Calculated properties

cubic ZrTi2H4 (Fd-3m)
functional: DFT-r2SCAN
lattice constant a: 8.126 Å

polar Pca2₁ phase of Hf0.5Zr0.5O2 with 6.25 cat.% Ga and compensating vacancies on 1.56% of O sites, (001) film, in-plane biaxial strain 0%, a single quasi-random Hf15Zr15Ga2O63 configuration
functional: DFT-r2SCAN
remark: not checked against measurements
lattice constant a: 5.264 Å
lattice constant b: 5.038 Å
lattice constant c: 5.074 Å

perovskite BaTiO3, (001) film at +3% biaxial strain, space group Amm2, pseudocubic axes a ≤ b
functional: DFT (LDA)
remark: not checked against measurements
lattice constant a: 4.066 Å
lattice constant b: 4.066 Å
lattice constant c: 3.856 Å
volume per formula unit: 63.77 Å³
mean bond angle at the anions that join octahedra: 170.7 degrees

Ga/Ta co-substituted anatase TiO2 with 4 Ga and 4 Ta on the Ti sublattice per 8 f.u., most stable configuration found, cell and ions fully relaxed, P2/c symmetry, ideal anatase axes (a ≤ b)
functional: DFT (LDA)
remark: not checked against measurements
lattice constant a: 3.789 Å
lattice constant b: 3.789 Å
lattice constant c: 9.930 Å
volume per formula unit: 35.64 Å³
largest deviation of a cell angle from 90°: 0.2 degrees

tetragonal Ta3B2 (P4/mbm)
functional: DFT-r2SCAN
lattice constant a: 6.1812 Å
lattice constant c: 3.287 Å
experimental value: a = 6.184, c = 3.286 Å (tetragonal, U3Si2 type)

Be/W co-substituted anatase TiO2 with 1 Be and 1 W on the Ti sublattice per 8 f.u., lowest-energy config. found, stress σ = 0, s.g. P1, ideal anatase axes a ≤ b
functional: DFT-PBEsol
remark: not checked against measurements
lattice constant a: 3.764 Å
lattice constant b: 3.785 Å
lattice constant c: 9.565 Å
volume per formula unit: 34.07 Å³
largest deviation of a cell angle from 90°: 0.4 degrees

gallium-doped TiO2 anatase with interstitial hydrogen (2 Ga in place of Ti and 2 H_int in 8 formula units), lowest-energy config. found, stress σ = 0, s.g. P21, ideal anatase axes a ≤ b
functional: DFT (LDA)
remark: not checked against measurements
lattice constant a: 3.700 Å
lattice constant b: 3.700 Å
lattice constant c: 9.668 Å
volume per formula unit: 33.08 Å³
largest deviation of a cell angle from 90°: 0.3 degrees

NbIr (P4/mmm)
functional: DFT-r2SCAN
remark: the lattice has imaginary phonons at 295 K in one or more functionals
lattice constant a: 2.8623 Å
lattice constant c: 3.868 Å
experimental value: a = 2.848, c = 3.859 Å (diffraction)

Ge-substituted perovskite CaTiO3 (1 Ge on Ti sites per 8 formula units), space group P-1, zero stress, pseudocubic axes with a ≤ b ≤ c
functional: DFT-PBEsol
remark: not checked against measurements
lattice constant a: 3.787 Å
lattice constant b: 3.798 Å
lattice constant c: 3.800 Å
volume per formula unit: 54.64 Å³
mean bond angle at the anions that join octahedra: 154.3 degrees
largest deviation of a cell angle from 90°: 1.0 degrees

Al0.75Sc0.25N:B (8.33 cat%), layered hexagonal structure with the layers fixed flat, fully relaxed, single Al32Sc12B4N48 SQS
functional: DFT (LDA)
remark: not checked against measurements
lattice constant a: 3.331 Å
lattice constant c: 4.277 Å

polar Pca2₁ phase of Hf0.5Zr0.5O2 with 12.5 cat.% Ga and compensating vacancies on 3.12% of O sites, fully relaxed, single Hf14Zr14Ga4O62 SQS
functional: DFT-r2SCAN
remark: not checked against measurements
lattice constant a: 5.272 Å
lattice constant b: 5.027 Å
lattice constant c: 5.075 Å

rock salt AlN with compensating vacancies on 2.08% of the cation sites and compensating vacancies on 2.08% of the N sites, fully relaxed Al47N47 supercell
functional: DFT (LDA)
lattice constant a: 4.017 Å

wurtzite GaN with compensating vacancies on 2.08% of the cation sites and compensating vacancies on 2.08% of the N sites, stress-free, Ga47N47 cell
functional: DFT-HSE06
lattice constant a: 3.193 Å
lattice constant c: 5.192 Å

wurtzite AlN with B on 4.17% of the cation sites, (0001) film at +1% biaxial strain, one quasi-random Al46B2N48 cell
functional: r²SCAN+rVV10
remark: not checked against measurements
lattice constant a: 3.113 Å
lattice constant c: 4.911 Å

perovskite-type LaScO3, (110)-oriented film under 0% biaxial strain, space group P-1, pseudocubic setting with a ≤ b
functional: DFT (LDA)
remark: not checked against measurements
lattice constant a: 3.984 Å
lattice constant b: 3.999 Å
lattice constant c: 3.993 Å
volume per formula unit: 63.60 Å³
mean bond angle at the anions that join octahedra: 148.5 degrees
largest deviation of a cell angle from 90°: 0.5 degrees

wurtzite AlN with Ca on 16.7% of the cation sites and Si on 16.7% of the cation sites, (0001) film at +2% biaxial strain, one quasi-random Al32Ca8Si8N48 cell
functional: DFT-PBEsol
remark: not checked against measurements
lattice constant a: 3.251 Å
lattice constant c: 5.004 Å

w-Al0.75Sc0.25N:Y with Y at 8.33% of cation sites, (0001) film, in-plane biaxial strain -3%, a single quasi-random Al32Sc12Y4N48 configuration
functional: DFT-PBEsol
remark: not checked against measurements
lattice constant a: 3.191 Å
lattice constant c: 5.189 Å

(111)-stacked superlattice of MgO and BeO, both in the sodium chloride structure, (m, n) = (3, 1) cation planes, stress σ = 0, SG C2/m, pc axes a ≤ b ≤ c
functional: r²SCAN+rVV10
remark: not checked against measurements; the rock-salt cell is probably only metastable
lattice constant a: 3.916 Å
lattice constant b: 4.281 Å
lattice constant c: 4.281 Å
volume per formula unit: 17.92 Å³
largest deviation of a cell angle from 90°: 1.7 degrees

polar Pca2₁ phase of Hf0.5Zr0.5O2 with 6.25 cat.% Lu and compensating vacancies on 1.56% of O sites, fully relaxed, single Hf15Zr15Lu2O63 SQS
functional: DFT (LDA)
remark: not checked against measurements
lattice constant a: 5.201 Å
lattice constant b: 5.007 Å
lattice constant c: 5.037 Å

rutile-structured TiO2 with 2 aluminum substituted for titanium and 1 missing oxygen atom per 16 formula units, lowest arrangement found, (001) film at -2% biaxial strain, space group Fmm2, the ideal rutile cell's axes a ≤ b
functional: r²SCAN+rVV10
remark: not checked against measurements; the rutile cell can't hold a distortion that may lower it
lattice constant a: 4.477 Å
lattice constant b: 4.477 Å
lattice constant c: 2.981 Å
volume per formula unit: 29.87 Å³
largest deviation of a cell angle from 90°: 1.1 degrees

random fcc Ag0.917Sn0.083 solid solution
functional: DFT-r2SCAN
lattice constant a: 4.147 Å
mean Ag-Ag bond length: 2.926 Å
mean Ag-Sn bond length: 2.965 Å
mean Sn-Sn bond length: 3.074 Å

wurtzite Al0.67Sc0.33N:Ti with 6.25% cation-site substitution and 2.08% of cation sites vacant for charge compensation, fully relaxed, single Al28Sc16Ti3N48 SQS
functional: DFT-r2SCAN
remark: not checked against measurements
lattice constant a: 3.317 Å
lattice constant c: 4.857 Å

wurtzite AlN with Sr on 25% of the cation sites and Hf on 25% of the cation sites, stress-free, one quasi-random Al24Sr12Hf12N48 cell
functional: DFT-HSE06
remark: not checked against measurements
lattice constant a: 3.457 Å
lattice constant c: 5.270 Å

rock salt ZnO with Mg on 8.33% of the cation sites, stress-free, one quasi-random Zn44Mg4O48 cell
functional: r²SCAN+rVV10
remark: not checked against measurements
lattice constant a: 4.249 Å

La-doped anatase TiO2 with 2 La substituting for Ti and 1 oxygen vacancy per 8 formula units, lowest-energy config. found, stress σ = 0, s.g. P1, ideal anatase axes a ≤ b
functional: DFT (LDA)
remark: not checked against measurements; the anatase cell is probably only metastable; the anatase cell is partly reconstructed
lattice constant a: 3.704 Å
lattice constant b: 3.920 Å
lattice constant c: 10.778 Å
volume per formula unit: 38.45 Å³
largest deviation of a cell angle from 90°: 9.3 degrees

magnesium and tantalum co-doped GaN, rocksalt phase, at 25% and 12.5% of the cation sites, respectively, fully relaxed, single Ga30Mg12Ta6N48 SQS
functional: DFT (LDA)
remark: not checked against measurements
lattice constant a: 4.247 Å

Hf0.5Zr0.5O2 (polar orthorhombic, Pca2_1) co-doped with Y on 6.25% and Ce on 3.12% of cation sites, with charge-compensating vacancies on 1.56% of the O sublattice, fully relaxed, single Zr15Hf14Y2CeO63 SQS
functional: DFT (LDA)
lattice constant a: 5.211 Å
lattice constant b: 5.026 Å
lattice constant c: 5.054 Å

rutile-phase TiO2, P42/mnm film in (111) orientation, epitaxial strain η = 0%, ideal rutile axes labeled so that a ≤ b
functional: r²SCAN+rVV10
remark: not checked against measurements
lattice constant a: 4.584 Å
lattice constant b: 4.584 Å
lattice constant c: 2.951 Å
volume per formula unit: 31.00 Å³

CrB-type YGe, axis convention c < a < b
functional: RPBE
lattice constant a: 4.327 Å
lattice constant b: 10.856 Å
lattice constant c: 4.005 Å
experimental value: a = 4.262, b = 10.694, c = 3.941 Å (powder, diffraction, on the paper's own axes)

In/Nb co-substituted Pca2₁ ZrO2 (In on 6.25% of cation sites, Nb on 6.25% of cation sites), fully relaxed, single Zr28In2Nb2O64 SQS
functional: DFT-HSE06
remark: not checked against measurements
lattice constant a: 5.274 Å
lattice constant b: 5.048 Å
lattice constant c: 5.082 Å

Mo
functional: DFT-r2SCAN
lattice constant a: 3.151 Å
experimental value: a = 3.15 Å

hexagonal YZn5 (P6/mmm)
functional: DFT-r2SCAN
lattice constant a: 5.271 Å
lattice constant c: 4.126 Å
experimental value: a = 5.185, c = 4.382 Å (diffraction)